## Y₃Al₅O₁₂ garnet
rVV10 results
mean atomic volume: 11.2 A^3/atom
experimental value: volume = 10.83 Å³/atom (diffraction)